MgBeMn2Te4 [Cm], +1.5% uniaxial strain along [010]; DFT (PBEsol); net magnetic moment μ: 0.00 μ_B/atom
Fe3Pt4Ga [Pmmm, no. 47]; DFT (r2SCAN); net magnetic moment μ: 1.35 μ_B/atom
barium chromate(V) (Ba3Cr2O8) [R-3m, no. 166], +2.25% biaxial strain in the (10-10) plane, other dimensions held; DFT (PBEsol); net magnetic moment μ: 0.15 μ_B/atom
Ni3Fe [Pmmn, no. 59], -3% biaxial strain in the (001) plane, other dimensions held; hybrid DFT (HSE06); net magnetic moment μ: 1.34 μ_B/atom [experimental value: unstrained Ni3Fe (Pm-3m): saturation moment per atom 1.183 μB (magnetic induction)]
NbCo3Ge2 [P63/mmc, no. 194]; SOGGA; net magnetic moment μ: 0.02 μ_B/atom
NiPd2Fe [P4/mmm, no. 123], +2% biaxial strain in the (001) plane; WC; net magnetic moment μ: 1.14 μ_B/atom
BiVSe4 [Pnna]; hybrid DFT (HSE06); net magnetic moment μ: 0.06 μ_B/atom
TiMnFePt [Pmmm, no. 47], -1.2% uniaxial strain along [001]; AM05; net magnetic moment μ: 1.10 μ_B/atom